AuNi2InSn4 (P-3m1), +0.5% biaxial strain in the (11-20) plane by DFT (r2SCAN) -> density of electronic states g(E) within roughly 0.2 eV on either side of the Fermi level 0.401 states/eV per atom, E_strained − E_unstrained 0.458 meV/atom, mean in-plane normal stress in the tension-positive convention 0.706 GPa
RuVLiSi (#216) by PBEsol+DMFT -> calculated Eg 0.00 eV
Sn3AuNi2Pd6 (#12) by DFT (r2SCAN) -> density of electronic states g(E) within roughly 0.4 eV on either side of the Fermi level 0.354 states/eV per atom
Ga5N3P2 (#160), +3% (0001) biaxial strain, out-of-plane dimension fixed by BLYP -> density of electronic states g(E) within roughly 0.2 eV on either side of the Fermi level 0.047 states/eV per atom
Mo2AgLuO8 (#164), at p = 10 GPa by r2SCAN+SOC -> calculated direct gap Eg,dir 2.969 eV; vs measured: Mo2AgLuO8 (scheelite-type, I41/a) at ambient pressure: band gap = 3.08 eV
Ta2Cu2C (R-3m) by DFT (PBEsol) -> density of electronic states g(E) within roughly 0.2 eV on either side of the Fermi level 0.337 states/eV per atom, GH 78.22 GPa, Young's modulus (Voigt–Reuss–Hill average) 206.6 GPa, elastic constant C11 307.4 GPa, elastic constant C12 154.1 GPa, elastic constant C13 136.7 GPa
OF2 (P42/mnm) by HSE06+D3(BJ) -> calculated Eg 3.22 eV
In5AuSc (#123), -3% [001] uniaxial strain by hybrid DFT (HSE06) -> calculated Eg 0.00 eV
AuCo3Ca2 (#166) by DFT (PBEsol) (remark: doubtful) -> MCA energy (positive for easy-axis anisotropy) 0.111 meV/atom, K_MCA (> 0 for an easy axis) 1.100 MJ/m³
In4AuAg (#51) by DFT (PBEsol) -> density of electronic states g(E) within roughly 0.4 eV on either side of the Fermi level 0.324 states/eV per atom
W2CrTaC3 (#160), at p = 9 GPa by DFT (PBEsol) -> V/N 10.5 Å^3/atom
OsAsP (P2/m) by RPA@r2SCAN -> enthalpy of formation -0.37 eV atom⁻¹
NaPbRhH6 (F-43m) by MACE-MPA-0 (machine-learned potential) (remark: without LO-TO splitting) -> maximum zone-center phonon frequency (no LO-TO splitting) 1760 cm⁻¹
Sn4Zn4Te3Se5 (Cmm2), Cmm2 order with 25% unlike pairs by r2SCAN+rVV10 -> calculated density 5.578 g/cm^3, mean nearest-neighbor separation 2.698 Å, length of lattice vector a 8.620 Å, lattice parameter b 8.805 Å, unit-cell parameter c 11.88 Å
simple cubic Si by r2SCAN+rVV10 (remark: doubtful) -> Fermi velocity averaged over the Fermi surface 13.55 10⁵ m/s
GaCd2LiTe4 (#121) by PBEsol+D3(BJ) -> calculated Eg 1.42 eV
Ti8Fe6IrPt (I4/mmm), -2% biaxial strain in the (110) plane by DFT (r2SCAN) -> V/N 13.0 Å^3/atom
Sn4In3 (#12) by PET-OMAD-S (machine-learned potential) -> lowest Γ-point phonon frequency excluding acoustic modes (imaginary reported as negative) 36.26 cm⁻¹
Zn4Mg3S5Se2 (#160) by hybrid DFT (HSE06) -> calculated direct gap Eg,dir 3.041 eV
Pt7Co (I4/mmm) by DFT (PBEsol) (remark: not the ground state) -> magnetization M 0.00 Bohr magnetons per atom
WHg3N4 (#121), +2% [001] uniaxial strain by DFT (r2SCAN) (remark: doubtful: the gap is so narrow that the bands may be crossed or inverted) -> calculated direct gap Eg,dir 0.734 eV
MgZn4Se4Te (Imm2), -3.6% biaxial strain in the (001) plane by LC-ωPBE (remark: doubtful: the k-mesh, or the interpolation on it, may be too coarse) -> calculated direct gap Eg,dir 8.393 eV
NiPtFeCo (#99) by DFT (r2SCAN) -> magnetization M 1.56 Bohr magnetons per atom; vs measured: Fe0.25Co0.25Ni0.25Pt0.25 (alloy, Fm-3m): saturation moment per atom = 1.464 μB (magnetization isotherm at 50 K)
VO2 (#225) by PET-OMat-S (machine-learned potential) -> bulk modulus B0 263 GPa; vs measured: VO2 (monoclinic M1, P21/c): bulk modulus = 194 GPa (single crystal, 300 K, single-crystal XRD equation of state)